{"formula": "rock salt lithium fluoride", "case": "uniaxially strained by +0.5% along [001]", "xc": "r²SCAN", "remark": "doubtful", "hole effective mass m_h* harmonically averaged over directions [m_e]": 2.327}
{"formula": "trigonal Al1 Ta1", "sg": "P-3m1, no. 164", "xc": "r²SCAN", "DOS within ~0.2 eV of E_F [states/eV per atom]": 0.558, "⟨v_F⟩ [10⁵ m/s]": 4.520}
{"formula": "nordenskiöldine (CaB2SnO6)", "xc": "PBEsol", "remark": "without LO-TO splitting", "highest phonon wavenumber at q = 0 (without LO–TO splitting) [cm⁻¹]": 1222}
{"formula": "rhombohedral Al1 In1 O3", "sg": "R3m, no. 160", "case": "(0001)-plane biaxial strain: +1.2%", "xc": "PBEsol", "V/N [A^3/atom]": 11}
{"formula": "bcc niobium", "case": "(001)-plane biaxial strain: -1.5%", "xc": "EAM (force field)", "strain energy per atom [meV/atom]": 6.215, "⟨σ_∥⟩ (tension positive) [GPa]": -3.800}
{"formula": "Ta", "sg": "Im-3m", "case": "+1% biaxial strain in the (001) plane", "xc": "PBE", "DOS within ~0.2 eV of E_F [states/eV per atom]": 1.367, "⟨v_F⟩ [10⁵ m/s]": 5.794, "unscreened plasma energy averaged over polarisation directions [eV]": 8.634, "bare in-plane plasma frequency ω_p,ab [eV]": 8.541, "Drude plasma frequency for light polarized along c [eV]": 8.816, "orientation-averaged ρλ product [10⁻¹⁶ Ω m²]": 4.332, "measured": "unstrained Ta (Im-3m): plasma energy 7.2 eV (295 K, Drude fit)"}
{"formula": "trigonal C2 Ta2 V1 W1", "sg": "P3m1, no. 156", "xc": "PBEsol", "formation enthalpy [eV per atom]": -0.5}
{"formula": "tetragonal B2 N1 P1", "sg": "P-4m2, no. 115", "xc": "optB88-vdW", "compression modulus [GPa]": 215}
{"formula": "rhombohedral B6 Mo2 Ti1", "sg": "R-3m, no. 166", "xc": "PBEsol", "v_L (polycrystal) [km/s]": 9.178, "transverse acoustic velocity v_T in polycrystalline form [km/s]": 5.434, "θ_D from the mean sound velocity [K]": 877.2}
{"formula": "tetragonal Al2 As1 Ga1 Sb2", "sg": "I-4m2, no. 119", "xc": "PBE", "remark": "without LO-TO splitting", "highest phonon wavenumber at q = 0 (without LO–TO splitting) [cm⁻¹]": 337}
{"formula": "cubic C4 Hf3 Nb1", "sg": "Pm-3m, no. 221", "xc": "PBEsol", "remark": "doubtful", "formation energy referenced to the Fm-3m phases of HfC and NbC [meV/atom]": -10.45}
{"formula": "wurtzite boron phosphide", "sg": "P6_3mc, no. 186", "case": "at a pressure of 1.5 GPa", "xc": "vdW-DF-cx", "V/N [A^3/atom]": 12, "measured": "BP (F-43m) at ambient pressure: volume 11.77 Å³/atom (diffraction)"}
{"formula": "AlB2-type hafnium diboride", "sg": "P6/mmm, no. 191", "case": "+4.5% shear deformation between [1-100] and [11-20]", "xc": "r²SCAN", "DOS within ~0.2 eV of E_F [states/eV per atom]": 0.093, "unscreened plasma energy averaged over polarisation directions [eV]": 4.729, "orientation-averaged ρλ product [10⁻¹⁶ Ω m²]": 22.33, "strain energy per atom [meV/atom]": 17.28, "shear stress τ [GPa]": 12.50}
{"formula": "monoclinic Li1 Na2 S6 Y3", "sg": "C2/m, no. 12", "xc": "LDA", "formation enthalpy [eV per atom]": -2.0}
{"formula": "tetragonal Co2 Si2 Zr1", "sg": "I4/mmm, no. 139", "xc": "PBEsol", "a-axis lattice constant [Å]": 3.705, "cell parameter along the c axis [Å]": 9.584, "mass per unit volume [g/cm3]": 6.698, "average nearest-neighbor distance ⟨d_NN⟩ [Å]": 2.350, "shortest Co–neighbor distance in the first coordination shell [Å]": 2.221, "distance from cobalt to the furthest atom in its first coordination sphere [Å]": 2.221}
{"formula": "tetragonal Hg1 S1 Se2 Zn2", "sg": "I-4m2, no. 119", "xc": "PBEsol", "V/N [A^3/atom]": 23}
{"formula": "luzonite-type Al0.25Ga0.75As", "xc": "PBEsol", "formation enthalpy [eV per atom]": -0.3}
{"formula": "rock-salt NaBr", "sg": "Fm-3m", "case": "+1% uniaxial strain along [001]", "xc": "GW (G0W0 from LDA)", "calculated band gap [eV]": 6.5, "measured": "unstrained NaBr (Fm-3m): band gap 7.1 eV"}
{"formula": "CaZn2Sb2", "sg": "P-3m1", "case": "-1.5% biaxial strain in the (0001) plane, other dimensions held", "xc": "PBE", "DOS within ~0.2 eV of E_F [states/eV per atom]": 0.029}
{"formula": "gamma-TiAl", "sg": "P4/mmm", "case": "+1.5% biaxial strain in the (001) plane", "xc": "r²SCAN", "DOS within ~0.2 eV of E_F [states/eV per atom]": 0.814, "⟨v_F⟩ [10⁵ m/s]": 4.038, "unscreened plasma energy averaged over polarisation directions [eV]": 4.952, "bare in-plane plasma frequency ω_p,ab [eV]": 5.139, "Drude plasma frequency for light polarized along c [eV]": 4.556, "orientation-averaged ρλ product [10⁻¹⁶ Ω m²]": 9.099}
{"formula": "cubic boron arsenide", "case": "at a pressure of 6 GPa", "xc": "PBEsol", "average κ_L at 300 K [W/mK]": 1217, "isotropic average of the lattice thermal conductivity tensor at 300 K in the absence of isotopic disorder [W/mK]": 1388, "measured": "BAs (F-43m) at ambient pressure: thermal conductivity 2400 W/(m K) (295 K, nanosecond TDTR with no transducer)"}
{"formula": "B1 strontium selenide", "case": "(001)-plane biaxial strain: -3%", "xc": "PBEsol", "mass per unit volume [g/cm3]": 4.884, "average nearest-neighbor distance ⟨d_NN⟩ [Å]": 3.009, "shortest Sr–neighbor distance in the first coordination shell [Å]": 3.009, "distance from strontium to the furthest atom in its first coordination sphere [Å]": 3.128, "out-of-plane strain normal to (001) [%]": 0.839, "measured": "unstrained SrSe (Fm-3m): density 4.54 g/cm³"}
{"formula": "HfZrCN", "sg": "P3m1", "case": "on the lattice of HfNbCN", "xc": "PBEsol", "basal-plane resistivity due to electron-phonon scattering at 300 K [μΩ·cm]": 25.35, "ρ_c (phonon-limited, 300 K) [μΩ·cm]": 12.99, "electron-phonon mass enhancement parameter λ": 0.432, "average distance an electron travels between collisions at 300 K [nm]": 7.774}
{"formula": "trigonal N1 Ta1 W1", "sg": "P3m1, no. 156", "xc": "PBEsol", "mass per unit volume [g/cm3]": 16.60, "average nearest-neighbor distance ⟨d_NN⟩ [Å]": 2.129, "a-axis lattice constant [Å]": 3.040, "cell parameter along the c axis [Å]": 4.736, "average N-site bond length (6 nearest neighbors) [Å]": 2.136}